Simulation summary

Q: What does PET-OMAD-S (machine-learned potential) give for Zr$_{2}$Lu$_{3}$YP$_{6}$ (No. 38) (+0.75% equibiaxial strain in (010))?
A: The volume is 19.8 Å³ per atom.

Q: What does r²SCAN give for B2AlInPAs3 (Cm)?
A: The volume is 18.8 Å³ per atom.

Task: estimate the r²SCAN result for chalcostibite copper antimony disulfide.
Answer: volume 21.0 Å³ per atom
In the lab, it shows a volume of 20.69 Å³/atom (diffraction).

Q: What does r²SCAN give for ReB2-type ruthenium diboride (No. 194)?
A: The volume is 8.9 Å³ per atom.
In experiments on RuB2 (Pmmn), the volume is 8.97 Å³/atom (diffraction).

Q: What does WC give for ordered Mg$_{0.5}$Zn$_{0.5}$Se (No. 115)?
A: The volume is 24.2 Å³ per atom.

Q: What does MACE-MPA-0 (machine-learned potential) give for VNb$_{3}$Sc$_{4}$Si$_{4}$ (No. 121)?
A: The volume is 18.0 Å³ per atom.

Q: What does vdW-DF-cx give for SrGeAs$_{2}$O$_{8}$ (No. 12)?
A: The volume is 13.2 Å³ per atom.

Task: estimate the GGA-PBEsol result for Ag$_{2}$GeSSe$_{2}$ (No. 44).
Answer: volume 23.7 Å³ per atom

Q: What does r²SCAN give for ferruccite (NaBF4) (Cmcm)?
A: The volume is 11.6 Å³ per atom.
Measurements on NaBF4 (Cmcm) find a volume of 12.11 Å³/atom (diffraction).

Q: What does PBEsol+D3(BJ) give for alpha-Sn (Fd-3m) (+3% biaxial strain in the (001) plane)?
A: The volume is 34.6 Å³ per atom.
In the lab, unstrained Sn (Fd-3m) shows a volume of 34.19 Å³/atom (diffraction).

Task: estimate the WC result for AgScBa$_{2}$O$_{4}$ (No. 123).
Answer: volume 17.6 Å³ per atom

Task: estimate the optB86b-vdW result for MgTiGa6 (P4/mmm).
Answer: volume 16.5 Å³ per atom